We ran r2SCAN on a (111) slab of Ag (slab thickness = 12.0 Å) and found that its electron work function is 4.41 eV. Experiment gives the (111) surface of Ag (Fm-3m) a work function of 4.5 eV (single crystal, (111) face, 298 K, UPS secondary electron cutoff). We ran r2SCAN on a (001) slab of bcc Sr (slab thickness = 21.0 Å) and found that its electron work function is 2.55 eV. Experiment gives Sr (Fm-3m) a work function of 2.74 eV (mean of literature values, surface cleanliness less certain). We ran PBEsol on a (001) slab of tantalum iron phosphide (TaFeP) (Pnma, #62) (slab thickness = 10.3 Å) (remark: doubtful) and found that its electron work function is 4.24 eV. We ran LDA on a (110) film of CuInAl (about 9 Å thick, with Tl for the outermost In) and found that its electron work function is 4.45 eV. When a (010) slab of Ta5NbC3N3 (Amm2, #38) (slab thickness = 9.1 Å) is calculated with PBEsol, the electron work function is 4.43 eV. When a (110) slab of L21 NbFe2Al (slab thickness = 4.2 Å) is calculated with PBEsol (remark: doubtful), the electron work function is 4.51 eV. We ran PBE on the (11-20) surface of IrCuAl4 (R-3m) (8.3 Å film) and found that its electron work function is 4.48 eV. When a freestanding sheet of 1T'-MoTe2 (layer number N = 1) is calculated with r2SCAN+rVV10, the electron work function is 4.70 eV. Measurements on MoTe2 (1T' (monoclinic), P21/m) find a work function of 4.5 eV (film, UPS). When a (100) slab of YNi2B2C (I4/mmm, #139) (slab thickness = 5.3 Å) is calculated with PBEsol, the electron work function is 4.14 eV. We ran revPBE on the (0001) surface of Mn3Pt (P63/mmc) (8.0 Å film) (remark: doubtful) and found that its electron work function is 4.95 eV. When a freestanding sheet of MnPSe3 (R-3, #148) (2 monolayers) is calculated with RPBE (remark: not the ground state), the electron work function is 4.68 eV. When a freestanding sheet of Ge2Si (I4/mmm, #139) (4 monolayers) is calculated with r2SCAN, the electron work function is 4.63 eV.